Calculated properties

[rVV10] Mo2TiTe6 (C2/m, No. 12), with the lattice vectors of Zr2TiTe6: lowest optical phonon at the zone centre (negative if imaginary) = -51.70 cm⁻¹
[r²SCAN] BaPdO3 (C2/m): lowest optical phonon at the zone centre (negative if imaginary) = 46.71 cm⁻¹, mean electronic relative permittivity = 5.364, long-wavelength refractive index (mean over directions) = 2.316
[PBEsol] Al2In2PAsSb2 (Cm): lowest optical phonon at the zone centre (negative if imaginary) = 34.36 cm⁻¹
[PET-OMat-S (machine-learned potential)] Co3Ga2Ge (Cmmm, No. 65): lowest optical phonon at the zone centre (negative if imaginary) = 99.13 cm⁻¹
[rev-vdW-DF2] 2H-WSe2 (P63/mmc), -3% uniaxial strain along [11-20]: lowest optical phonon at the zone centre (negative if imaginary) = 22.85 cm⁻¹, mean lattice thermal conductivity at 300 K = 36.78 W/(m K), lattice thermal conductivity across the c axis at 300 K = 54.07 W/(m K), lattice thermal conductivity along the c axis at 300 K = 2.186 W/(m K), mean lattice thermal conductivity at 300 K with a single isotope of each element = 39.73 W/(m K); vs experiment: unstrained WSe2 (P63/mmc): thermal conductivity = 2.45 W/(m K) (along c, 295 K, time-domain thermoreflectance), thermal conductivity = 40 W/(m K) (in the basal plane, 295 K, time-domain thermoreflectance)
[HSE06] c-Zr3N4 (I-43d, No. 220): lowest optical phonon at the zone centre (negative if imaginary) = 131.9 cm⁻¹
[r²SCAN] TiNbSb (I4/mmm): lowest optical phonon at the zone centre (negative if imaginary) = 96.05 cm⁻¹
[HSE06] Zr2TaSn (Cmcm): lowest optical phonon at the zone centre (negative if imaginary) = 81.65 cm⁻¹